Computed values

r2SCAN+D3(BJ) gives an I_Te center (site 1 of 2) in Pt4SSe5Te2 (P3m1, #156) (substitution level 1/6) a unit cell dimension a of 3.792 Å, a lattice constant c of 20.75 Å, an average distance from the dopant site to its 3 nearest neighbors of 2.751 Å and a lattice volume change on a per-atom basis of 1.320 %. DFT-r2SCAN predicts that a Ta_Sn center in cubic SnO2 (Pa-3, #205) (substitution level 1/8) has a unit cell dimension a of 5.124 Å, an average distance from the dopant site to its 6 nearest neighbors of 2.018 Å and a lattice volume change on a per-atom basis of 1.341 %. DFT-r2SCAN gives Al2BP2As (I-4m2, #119) a unit cell dimension a of 3.657 Å, a lattice constant c of 16.25 Å, a density of 3.081 g/cm3, a ⟨dNN⟩ of 2.238 Å and a minimum nearest-neighbour distance of 2.122 Å. DFT-r2SCAN gives Hf2VRh5 (Pbam, #55) a unit cell dimension a of 5.500 Å, a lattice parameter b of 10.71 Å and a lattice constant c of 4.134 Å. DFT-r2SCAN predicts that an Au_Pt center in TiPtSi (P63mc, #186) (substitution level 1/12) has a unit cell dimension a of 4.130 Å, a lattice constant c of 6.253 Å, an average distance from the dopant site to its 7 nearest neighbors of 2.599 Å and a lattice volume change on a per-atom basis of 0.253 %. DFT-r2SCAN gives a C_N center (site 4 of 5) in Ga5AlN5P (Cm, #8) (6.67% C substitution) a unit cell dimension a of 12.26 Å, a lattice parameter b of 3.221 Å, a lattice constant c of 7.873 Å, an average distance from the dopant site to its 4 nearest neighbors of 1.970 Å and a lattice volume change on a per-atom basis of 0.263 %. DFT-r2SCAN predicts that a Bi_Pb center in cubic Laves phase Au2Pb (12.5% Bi substitution) has a unit cell dimension a of 8.045 Å, an average distance from the dopant site to its 16 nearest neighbors of 3.367 Å and a lattice volume change on a per-atom basis of 0.007 %. DFT-r2SCAN predicts that Zn3In2Se6 (R3, #146) has a unit cell dimension a of 7.006 Å and a lattice constant c of 19.99 Å. DFT-r2SCAN gives Mg4Au5Cu (P4/mmm, #123) (remark: doubtful: the k-mesh, or the interpolation on it, may be too coarse) a unit cell dimension a of 3.247 Å and a lattice constant c of 15.97 Å. rVV10 gives GeS (P3m1, #156) a unit cell dimension a of 3.578 Å, a lattice constant c of 4.314 Å, a density of 3.636 g/cm3, a ⟨dNN⟩ of 2.468 Å and an average layer spacing d_avg of 4.314 Å. In experiments on GeS (amorphous), the density is 3.31 g/cm³ (freshly precipitated powder). DFT-HSE06 gives RbKSb2S4 (C2, #5) a unit cell dimension a of 8.977 Å, a lattice parameter b of 9.740 Å and a lattice constant c of 6.895 Å. DFT-r2SCAN predicts that Ru5CoAl6 (P4/mmm, #123) has a unit cell dimension a of 4.176 Å and a lattice constant c of 8.925 Å. DFT-r2SCAN predicts that Zn2GeSiN4 (Pm) has a unit cell dimension a of 4.425 Å, a lattice parameter b of 3.088 Å and a lattice constant c of 6.433 Å. DFT-r2SCAN predicts that Y3CoAl3Si2 (P31m) has a unit cell dimension a of 6.850 Å and a lattice constant c of 4.156 Å. DFT-r2SCAN predicts that a Zr_Ca center in CaMgNi2In4 (Amm2, #38) (substitution level 1/4) has a unit cell dimension a of 7.479 Å, a lattice parameter b of 4.233 Å, a lattice constant c of 10.03 Å, an average distance from the dopant site to its 13 nearest neighbors of 3.157 Å and a lattice volume change on a per-atom basis of -1.589 %. DFT-r2SCAN predicts that Rb4CdBr6 (R-3c) has a unit cell dimension a of 13.11 Å and a lattice constant c of 16.36 Å. Measurements on Rb4CdBr6 (R-3c) find a = 13.033, c = 16.268 Å (diffraction). DFT-r2SCAN gives BiTeS2O (P4/nmm, #129) a unit cell dimension a of 3.965 Å, a lattice constant c of 13.29 Å, a density of 6.621 g/cm3, a ⟨dNN⟩ of 2.463 Å and a minimum nearest-neighbour distance of 2.344 Å. DFT-HSE06 gives Cd3HgSe4 (Pmc21, #26) a unit cell dimension a of 8.705 Å, a lattice parameter b of 7.537 Å, a lattice constant c of 7.105 Å, a density of 6.083 g/cm3, a ⟨dNN⟩ of 2.661 Å and a minimum nearest-neighbour distance of 2.658 Å. DFT-r2SCAN predicts that Ga6PAs5 (Pm, #6) has a unit cell dimension a of 6.898 Å, a lattice parameter b of 3.982 Å and a lattice constant c of 9.744 Å. DFT-r2SCAN predicts that Na2NbVS4 (P-6m2, #187) has a unit cell dimension a of 3.362 Å and a lattice constant c of 14.03 Å. DFT-PBEsol predicts that a Mn_Ti center in TiNi2ZnAl4 (C2/m, #12) (substitution level 1/4) has a unit cell dimension a of 5.509 Å, a lattice parameter b of 5.510 Å, a lattice constant c of 7.511 Å, an average distance from the dopant site to its 12 nearest neighbors of 2.736 Å and a lattice volume change on a per-atom basis of -1.409 %. DFT-r2SCAN predicts that Cr2Ir3B5 (Imm2, #44) has a unit cell dimension a of 2.824 Å, a lattice parameter b of 15.27 Å and a lattice constant c of 4.566 Å. DFT-r2SCAN gives orthorhombic LaTiO3 (Pnma, #62) a unit cell dimension a of 5.594 Å, a lattice parameter b of 7.902 Å and a lattice constant c of 5.558 Å. In the lab, it shows a = 5.612 Å (polycrystal, powder diffraction, on the paper's own axes). DFT-r2SCAN predicts that Ge3Si (Pmc21, #26) has a unit cell dimension a of 3.950 Å, a lattice parameter b of 6.835 Å and a lattice constant c of 6.523 Å. DFT-r2SCAN predicts that W2Ru5Co (Amm2, #38) has a unit cell dimension a of 4.290 Å, a lattice parameter b of 5.421 Å and a lattice constant c of 9.379 Å. DFT-HSE06 predicts that ZnSe (Pmmn) has a unit cell dimension a of 4.033 Å, a lattice parameter b of 12.43 Å, a lattice constant c of 6.031 Å, a density of 4.756 g/cm3, a ⟨dNN⟩ of 2.454 Å and a minimum nearest-neighbour distance of 2.444 Å. Experimentally, ZnSe (stilleite, cubic, F-43m) has a density of 5.263 g/cm³ (298 K, X-ray cell volume). DFT-r2SCAN gives a Mo_Ta center in HfTaAg (P4/nmm, #129) (substitution level 1/8) a unit cell dimension a of 3.398 Å, a lattice constant c of 9.716 Å, an average distance from the dopant site to its 14 nearest neighbors of 3.074 Å and a lattice volume change on a per-atom basis of -0.651 %. r2SCAN+rVV10 gives MoOBr4 (I4, #79) a unit cell dimension a of 8.884 Å and a lattice constant c of 3.932 Å. DFT-PBEsol predicts that a W_Cr center (site 1 of 2) in Cr2HfZrN4 (R3m, #160) (substitution level 1/8) has a unit cell dimension a of 3.096 Å, a lattice constant c of 29.28 Å, an average distance from the dopant site to its 6 nearest neighbors of 2.130 Å and a lattice volume change on a per-atom basis of 0.841 %. DFT-r2SCAN predicts that substitutional vanadium on the Ti site in Ti4CrGa3 (I4/mmm, #139) (substitution level 1/16) has a unit cell dimension a of 4.204 Å, a lattice constant c of 13.49 Å, an average distance from the dopant site to its 14 nearest neighbors of 2.846 Å and a lattice volume change on a per-atom basis of -0.659 %. DFT-PBEsol gives AuAgSn4 (P1) a unit cell dimension a of 9.010 Å, a lattice parameter b of 9.476 Å and a lattice constant c of 9.411 Å. DFT-r2SCAN gives a Si_Mg center in post-perovskite MgGeO3 (Cmcm, #63) (substitution level 1/6) a unit cell dimension a of 2.831 Å, a lattice parameter b of 9.534 Å, a lattice constant c of 7.093 Å, an average distance from the dopant site to its 8 nearest neighbors of 2.343 Å and a lattice volume change on a per-atom basis of 5.233 %.